First-principles data

AlCoU (101̄0) (P6̄2m), 5.6-Å-thick slab; DFT (PBEsol); calculated band gap: 0.00 eV; vs experiment: bulk AlCoU (P-62m): band gap = 0 eV (a metal, no gap)
ZnHg₃Se₂Te₂ (112̄0) (R3m), 11.0-Å-thick slab; DFT (r2SCAN); calculated band gap: 0.81 eV
Y₄SiPTeSe (P2/m); TM; calculated band gap: 0.00 eV
Ga₂InTe₃ (C2/m), 2D form, 1L; HSE06+D3; calculated band gap: 2.06 eV
Al₂CuCo (110) (Fm3̄m), 10.2-Å-thick slab; MVS; calculated band gap: 0.00 eV
copper bismuth oxide (Bi₂CuO₄) (I4/mmm), (100) face, 5.9-Å-thick slab; DFT (r2SCAN); calculated band gap: 0.00 eV; vs experiment: bulk Bi2CuO4 (P4/ncc): optical gap = 1.76 eV (UV-vis absorption edge)
CdMg₃S₄ (P4̄3m); PBEsol0; calculated band gap: 4.41 eV
Ga2Te5 (Cmc21), sheet, 2 layers; HISS; calculated band gap: 1.49 eV; vs experiment: Ga2Te5 (I4/m): smallest direct gap = 1.36 eV (film, optical absorption corrected for scattering)
Pb₄CaSe₅ (I4/m); GLLB-SC; calculated band gap: 1.86 eV
CdCu₂GeSSe₃ (Cm); sX-LDA; calculated band gap: 1.15 eV
GaNi₂La₂ (Cmmm); hybrid DFT (HSE06); calculated band gap: 0.00 eV
HfZrCN (P3m1), (11-20) surface, 8.0 Å film; DFT (PBEsol); calculated band gap: 0.00 eV